DFT-PBEsol run on OsSi (Pm-3m) finished: average volume per atom = 13 Å3/atom; vs expt.: OsSi (P213): volume 13.22 Å³/atom (diffraction)
PET-OMAD-S (machine-learned potential) run on AlCuAg (P3m1), uniaxial [0001] strain of +2.4% finished: average volume per atom = 15 Å3/atom
PBE+U run on Fe17Eu2B3 (R-3m) finished: average volume per atom = 13 Å3/atom
DFT-PBE run on NaFeF3 (Cmcm), spins alternating (001) planes finished: average volume per atom = 12 Å3/atom; vs expt.: NaFeF3 (Cmcm): volume 11.95 Å³/atom (300 K, diffraction)
optB88-vdW run on rubidium bromide (RbBr) (Pm-3m), +2% isotropic strain within the (001) plane finished: average volume per atom = 36 Å3/atom; vs expt.: unstrained RbBr (Fm-3m): volume 40.65 Å³/atom (diffraction)
PET-OMat-S (machine-learned potential) run on α-SnCN2H5I3 (Amm2) finished: average volume per atom = 22 Å3/atom; vs expt.: volume 21.13 Å³/atom (340 K, diffraction)
DFT-PBE run on AlIn2N3 (I-4m2) finished: average volume per atom = 14 Å3/atom
PBE+D3 run on perovskite potassium trifluorozincate (Pm-3m), uniaxial [001] strain of -1% finished: average volume per atom = 14 Å3/atom; vs expt.: unstrained KZnF3 (Pm-3m): volume 13.29 Å³/atom (diffraction)
PET-MAD-S 1.6+D3(BJ) (machine-learned potential) run on ordered GaTe0.5Se0.5 (P63mc), -3% isotropic strain within the (0001) plane finished: average volume per atom = 26 Å3/atom
PBE+U run on InCu8Gd3 (P63/mmc) finished: average volume per atom = 18 Å3/atom
PBE+D3(BJ) run on Sn3HfS7Se (P3m1), at a pressure of 6 GPa finished: average volume per atom = 20 Å3/atom
DFT-PBE run on NiCo7Fe8 (P4/mmm) finished: average volume per atom = 12 Å3/atom
SevenNet-l3i5 (machine-learned potential) run on NiO (P42/mmc), -1% uniaxial strain along [100] finished: average volume per atom = 11 Å3/atom; vs expt.: unstrained NiO (Fm-3m): volume 9.11 Å³/atom (diffraction)
rev-vdW-DF2 run on PbSn3Se4 (Pm-3m) finished: average volume per atom = 29 Å3/atom
rigid-ion Morse (force field) run on ordered Zr0.25Ti0.75O2 (Pm), uniaxial [100] strain of -1% finished: average volume per atom = 18 Å3/atom
PET-OMAD-S+D3(BJ) (machine-learned potential) run on PtZrS4 (P2/m), uniaxial [010] strain of +2% finished: average volume per atom = 18 Å3/atom